Calculations on ordered Cd₀.₅Hg₀.₂₅Zn₀.₂₅S [#156] (biaxially strained by -1.6% in the (0001) plane) with PBE+D3(BJ) yield a hole effective mass m_h* harmonically averaged over directions of 0.266 m_0, a strain energy of 3.520 meV per atom and an avg. in-plane stress (+ = tension) of -1.474 GPa.
With HSE06@PBE, we obtain for InPS₄ [#82] (biaxially strained by -1.5% in the (100) plane) a calculated band-gap energy of 3.4 eV. Measurements on unstrained InPS4 (I-4) find a band gap of 3.44 eV.
With CHGNet 0.3.0+D3(BJ) (machine-learned potential), we obtain for SnTiBa₂O₆ [#25] (biaxially strained by -2% in the (001) plane) a strain energy of 9.934 meV per atom and an avg. in-plane stress (+ = tension) of -5.973 GPa.
Calculations on ordered ScIn₀.₅Ga₀.₅O₃ [#146] with MACE-MPA-0+D3(BJ) (machine-learned potential) (remark: without LO-TO splitting) yield a highest phonon wavenumber at q = 0 (without LO–TO splitting) of 631 1/cm.